Calculated properties

compound, symmetry, system, method, calculated band gap [eV], measured
L21 Co₂FeAl, -, uniaxial [111] strain of +0.75%, HSE06, 0.00, -
cubic ScCdNi₄, F-43m, -, HSE03, 0.00, -
hexagonal WV₃S₈, P-6m2, constrained to the WMo₃S₈ lattice, rVV10, 0.00, -
rhombohedral Y₂SiS, R-3m, -, r2SCAN, 0.00, -
ZrRh5, P2/m, -, HSE06, 0.00, -
SrLiSF, P4/nmm, -, r2SCAN, 4.21, -
monoclinic YCuSe₂, P2/m, constrained to the YCuS₂ lattice, GW (G₀W₀@r²SCAN), 0.91, -
tetragonal ZnTa₂O₆, P4₂/mnm, -, DD-r²SCANH, 5.05, ZnTa2O6 (Pbcn): band gap 4.36 eV
tetragonal GaAl₂N₃, I-4m2, uniaxial [001] strain of -1.5%, HSE06, 4.56, "GaAl2N3 (alloy, P63mc): band gap 4.87 eV (film, optical transmittance and reflectance)"
CdSnF6, Fm-3m, -, PBEsol, 3.65, -
monoclinic Cs₂Cd₂SnTe₄, C2/m, uniaxial [100] strain of -2%, HSE06, 1.63, -
MgIrAgAl, F-43m, -, HSE06, 0.00, -
Rb3Ag2I5, Immm, -, r2SCAN, 2.66, -
trigonal SnPtS₂Te₂, P3m1, "(0001) biaxial strain, ε∥ = +2%, ε⊥ = 0", HSE06+D3(BJ), 0.00, -
tetragonal BeZnSnSiP₄, I-4, -, MGGAC, 1.67, -
tetragonal Ag₅Cu₃, P4/mmm, uniaxial [110] strain of -1.5%, LDA, 0.00, -
Li5Pd, P-62m, -, HISS+SOC, 0.00, -
SnGe13, I-4m2, -, LDA, 0.00, -
monoclinic Rb₄Pd₂AsP₃, Pm, -, r2SCAN, 1.21, -
monoclinic SrN₃Br, P2₁/m, constrained to the SrN₃Cl lattice, vdW-DF-cx, 3.48, -
monoclinic CaICl, C2/m, -, HSE06+D3(BJ), 5.14, -
trigonal BaGaAs, P3m1, -, HSE12s, 0.46, -
orthorhombic In₂AlAs₃, C222₁, constrained to the In₂AlP₃ lattice, PBEsol, 0.98, -
rhombohedral InSbGeTe₄, R3m, (0001) in-plane biaxial strain of +1%, HSEsol+SOC, 0.36, -
tetragonal Pd₃CuGa₂, P4/mmm, -, HSE06, 0.00, -
C2Cl4S2, P21/c, at 3 GPa, DD-RSH-CAM, 5.26, -
tetragonal Ga₄PAs₂Sb, P-42m, -, HISS, 1.18, -
orthorhombic Al₂STe₂, Imm2, -, DD-r²SCANH, 3.63, -
hexagonal delafossite ScCuO₂, -, at 7.5 GPa, HSE06, 3.84, ScCuO2 (phase not stated) at ambient pressure: optical gap 3.3 eV
tetragonal InGaS₂, I4/mcm, -, sX-LDA, 0.00, -
triclinic Ra₃Sr₃Se₂O₄, P-1, constrained to the Ra₃Sr₃S₂O₄ lattice, r2SCAN, 2.26, -
half-Heusler LiZnAs, -, "under uniaxial strain of +2% in the [110] direction, other dimensions fixed", HSE06, 1.47, "unstrained LiZnAs (F-43m): band gap 1.51 eV (300 K, optical absorption edge)"